Calculated properties

## cubic CoTi in Pm-3m, at 6 GPa
revPBE results
volume: 13.0 Å³ per atom

## RhCoAl2 in P4/mmm, -0.75% uniaxial strain along [100]
MACE-MPA-0 (machine-learned potential) results
volume: 12.6 Å³ per atom

## monoclinic ordered Mg₀.₅Zn₀.₅SiO₃ in Cm
PET-OMAD-S (machine-learned potential) results
volume: 10.2 Å³ per atom

## monoclinic ordered Hf₀.₅Zr₀.₅N in C2/m
PET-MAD-S 1.6 (machine-learned potential) results
volume: 11.8 Å³ per atom

## hexagonal Mo₃ReS₈ in P-6m2, +2% uniaxial strain along [11-20]
GFN1-xTB (tight binding) results
volume: 17.9 Å³ per atom

## rhombohedral Sc₄C₃ in R-3m
PBEsol results
volume: 15.6 Å³ per atom

## rhombohedral Hf₃Zr₃AlPb in R-3
r2SCAN results
volume: 21.7 Å³ per atom

## monoclinic ordered Ga₁.₅Al₀.₅BP₃ in Cm
PET-MAD-S 1.6 (machine-learned potential) results
volume: 17.1 Å³ per atom

## tetragonal GdTbP₂O₈ in I-4m2
PBE+U results
volume: 12.6 Å³ per atom

## trigonal HfTaNbC₃ in P-3m1, P-3m1 order with 0% unlike pairs
PBE results
volume: 11.6 Å³ per atom

## trigonal ordered Ga₀.₇₅Al₀.₂₅As₀.₇₅Sb₀.₂₅ in P3m1
SCAN results
volume: 24.3 Å³ per atom

## SiO2 in P1, -0.5% biaxial strain in the (001) plane
PBEsol results
volume: 17.3 Å³ per atom
measured: unstrained SiO2 (P1): volume 14.74 Å³/atom (diffraction)

## ZrSiC2 in R3m
PET-MAD-S 1.6+D3(BJ) (machine-learned potential) results
volume: 13.3 Å³ per atom

## rhombohedral YScInAlO₆ in R3, +1.5% uniaxial strain along [1-100]
PBE results
volume: 12.1 Å³ per atom

## Mg4SSe2Te in P3m1
PBE results
volume: 27.6 Å³ per atom

## TiGe2 in P6/mmm
r2SCAN results
volume: 16.4 Å³ per atom
measured: TiGe2 (Fddd): volume 15.97 Å³/atom (diffraction)

## Cd3Ga2O6 in R3m
PBE results
volume: 13.9 Å³ per atom

## monoclinic ordered Sn₀.₂₅Ge₀.₂₅Si₀.₅O₂ in C2, +1.6% uniaxial strain along [100]
SevenNet-0 (machine-learned potential) results
volume: 16.5 Å³ per atom

## baddeleyite titania, at 7.5 GPa
SevenNet-l3i5 (machine-learned potential) results
volume: 9.5 Å³ per atom
measured: TiO2 (P21/c) at ambient pressure: volume 8.68 Å³/atom (diffraction)

## hexagonal TlIn₂ in P6/mmm
vdW-DF-cx results
volume: 27.7 Å³ per atom

## CsCl-type cesium iodide in Pm-3m
SevenNet-l3i5 (machine-learned potential) results
volume: 51.0 Å³ per atom
measured: volume 47.62 Å³/atom (diffraction)

## rhombohedral NiBr₂ (nickel dibromide) in R-3m
vdW-DF-C09 results
volume: 22.4 Å³ per atom
measured: volume 24.21 Å³/atom (diffraction)

## monoclinic ordered Hf₀.₅Ti₀.₅O₂ in Pc, -1.6% biaxial strain in the (001) plane
PBEsol results
volume: 10.5 Å³ per atom

## 24R-SiC in R3m
non-SCC DFTB (tight binding) results
volume: 10.5 Å³ per atom
measured: volume 10.37 Å³/atom (24-layer polytype, diffraction)

## monoclinic BaCuB₂O₅ in C2, +3% biaxial strain in the (001) plane
PBE results
volume: 14.0 Å³ per atom
measured: unstrained BaCuB2O5 (C2): volume 13.04 Å³/atom (diffraction)

## cubic MgO (magnesia) in Fm-3m, at 3 GPa
PBE+D3 results
volume: 9.2 Å³ per atom
measured: MgO (Fm-3m) at ambient pressure: volume 9.35 Å³/atom (300 K, diffraction)

## tetragonal NbAs (niobium arsenide) in I4₁md
PET-OMAD-S+D3(BJ) (machine-learned potential) results
volume: 16.6 Å³ per atom
measured: volume 17.39 Å³/atom (diffraction)

## cubic GaGe in F-43m
MACE-MPA-0 (machine-learned potential) results
volume: 24.3 Å³ per atom

## orthorhombic ordered Sn₀.₅Ge₀.₅Se in Pmc2₁, +0.5% biaxial strain in the (001) plane
rev-vdW-DF2 results
volume: 25.6 Å³ per atom

## zinc blende ZnS in F-43m, +1% biaxial strain in the (111) plane
LDA results
volume: 18.8 Å³ per atom
measured: unstrained ZnS (F-43m): volume 20.51 Å³/atom (diffraction)

## tetragonal Sc₂AgCu in P4mm
PBEsol results
volume: 18.3 Å³ per atom

## α-gadolinium metaborate
TPSS results
volume: 9.9 Å³ per atom
measured: volume 9.81 Å³/atom (diffraction)